Si2Te3 (P63/mmc) | vdW-DF-cx | V/N: 25.9 Å3/atom
Pt3Te4 (P-3m1) | r2SCAN+D4 | V/N: 23.0 Å3/atom; vs experiment: Pt3Te4 (R-3m): volume = 23.21 Å³/atom (diffraction)
SOF2 (Pca21) | HSE06+D3 | V/N: 17.4 Å3/atom
ScSb3O6 (P21) | r2SCAN+rVV10 | V/N: 16.6 Å3/atom
DyGaAl (P63/mmc) | DFT (r2SCAN) | V/N: 20.4 Å3/atom
ThHfO4 (I41/a) | DFT (r2SCAN) | V/N: 13.4 Å3/atom
Be4Sn2O7 (P63mc) | DFT (r2SCAN) | V/N: 9.3 Å3/atom
Hf4C3S (P63/mmc) | DFT (r2SCAN) | V/N: 13.7 Å3/atom